Computed values

When BaRhIrP₂ (I4̄m2, No. 119) is calculated with r2SCAN, the bulk modulus is 104 GPa. When Mg₂NbNi₃Sb₃ (Cc, No. 9) is calculated with r2SCAN, the bulk modulus is 111 GPa. When ordered Zr₁.₅Ti₀.₅Cu (P4mm, No. 99) is calculated with r2SCAN, the bulk modulus is 117 GPa. We ran r2SCAN on LaPdAl4 (Cmcm) and found that its bulk modulus is 86 GPa. When La₆NiRuIn₂ (R3̄, No. 148) is calculated with r2SCAN, the bulk modulus is 46 GPa. In the lab, MnCr2O4 (Fd-3m) shows a bulk modulus of 199.2 GPa (powder, synchrotron XRD in diamond-anvil cell to 9 GPa). When manganochromite (manganese chromite) is calculated with r²SCAN+U, the bulk modulus is 187 GPa. When Ti₂CrFeIr₂Al₂ (P4̄m2, No. 115) is calculated with r2SCAN, the bulk modulus is 185 GPa. When rock-salt neodymium monotelluride is calculated with r²SCAN+rVV10, the bulk modulus is 66 GPa. When zinc zirconate (R3̄c, No. 167) is calculated with r2SCAN, the bulk modulus is 195 GPa. When SrAgBiTe3 (P21/m) is calculated with r²SCAN+rVV10, the bulk modulus is 37 GPa. When VNi₉Al₂ (P4/mmm, No. 123) is calculated with r2SCAN, the bulk modulus is 216 GPa. When Fe₅O₂F₈ (P2₁, No. 4) is calculated with r²SCAN+U, the bulk modulus is 120 GPa.